Calculated properties

formula; space group; system; functional; remark; calculated band gap Eg [eV]; experiment
Y₃ScIn₂N₆; Pmmm; +3% biaxial strain in the (001) plane, other dimensions held; DFT-r2SCAN; -; 0.5; -
VFePd3Ni3; P-4m2; -; DFT-PBEsol; -; 0.0; -
NbGaC2; P-3m1; on the lattice of NbSiC2; rev-vdW-DF2; -; 0.0; -
Ca₃SiSe; P3m1; -; HSE06+D3(BJ)-ATM; -; 1.4; -
Ge₂As₂Te₅; P3̄m1; -1.5% uniaxial strain along [11-20]; rev-vdW-DF2; doubtful: the k-points may have missed a band edge, or a crossing of bands; 0.2; -
Sn₂Pd; I4/mmm; -; DFT-PBEsol; -; 0.0; Sn2Pd (phase not stated): band gap 0 eV (a metal, no gap)
BaO; P4/nmm; -; optB88-vdW; -; 3.4; BaO (phase not stated): band gap 3.98 eV (2 K, direct, at X)
CaZn₃O₄; Amm2; -; mBJ; -; 3.1; -
ordered Cs₀.₅Na₀.₅PbBr₃; P4/mmm; at 3 GPa; HSEsol; -; 1.9; -
Ti3W9Al4; C2; +0.8% biaxial strain in the (001) plane; DFT-PBE; -; 0.0; -
AlNbO₄; P4̄m2; on the lattice of GaNbO4; AM05; -; 2.2; -
RbAs; P2₁2₁2₁; at 3 GPa; DFT-PBEsol; -; 0.8; -
GeSc₂Te₄; -; 2D sheet, -2.4% biaxial strain in its plane; DFT (LDA); -; 0.0; -
ordered Ga₀.₅Al₁.₅O₃; R3̄; -; HSE06@PBE; -; 6.5; Ga0.5Al1.5O3 (alloy, R-3c): band gap 7.88 eV (film, XPS energy-loss onset)
ordered MgSn₀.₅Ge₀.₅O₃; Cm; -1% biaxial strain in the (100) plane; WC; -; 0.3; -
hexagonal YAlO₃; P6₃/mmc; -; DFT-PBEsol; -; 3.5; -
TaWCu₆; P4/mmm; -; DFT-PBEsol; -; 0.0; -
cinnabar-type HgSe; -; -; DFT-HSE06; -; 1.1; HgSe (F-43m): band gap 0.0 eV (zero-gap material)
ordered Mg₀.₂₅Zn₀.₇₅O; I4̄2m; +3% biaxial strain in the (001) plane; HSE06@PBE; -; 3.0; Mg0.25Zn0.75O (alloy, wurtzite, P63mc): band gap 3.8 eV (film, 300 K, optical absorption)
Pt₂AuAg; C2/m; +2.25% shear strain between [100] and [010]; WC; -; 0.0; -
B₆N₅P; P6̄2m; -; GFN1-xTB (tight binding); -; 1.1; -
cubic perovskite PbZrO₃; -; -; DFT-PBE; -; 2.4; -
layered perovskite K₂MnF₄; -; -; PBEsol+U; -; 3.6; -
RuMo₂Al; Fm3̄m; -; DFT (LDA); -; 0.0; -
AgBiOTe; P4/nmm; +2.25% shear strain between [100] and [001]; DFT-PBEsol; doubtful: the gap is so narrow that the bands may be crossed or inverted; 0.1; -
ordered PtS₀.₇₅Se₁.₂₅; P3m1; P3m1 order with 12% unlike pairs; r2SCAN+D3(BJ); -; 0.2; -
Zr₂CoAg; Amm2; -0.5% biaxial strain in the (010) plane; DFT-PBE; -; 0.0; -
LiAgS₂; Pnnm; +0.75% uniaxial strain along [001]; DFT (LDA); -; 0.3; -
2H graphite (C); -; +2.25% shear strain between [1-100] and [11-20]; r2SCAN+rVV10; -; 0.0; unstrained C (graphite, P63/mmc): band gap 0.0 eV (0 K)
Zr₃Si₃N₈; P6̄; -; HSEsol; -; 3.2; -
Sc₂BiFeO₆; R3; -; DFT (LDA); -; 1.0; -
TiPt₂S₆; P3̄m1; -; PBE+D3(BJ); -; 0.0; -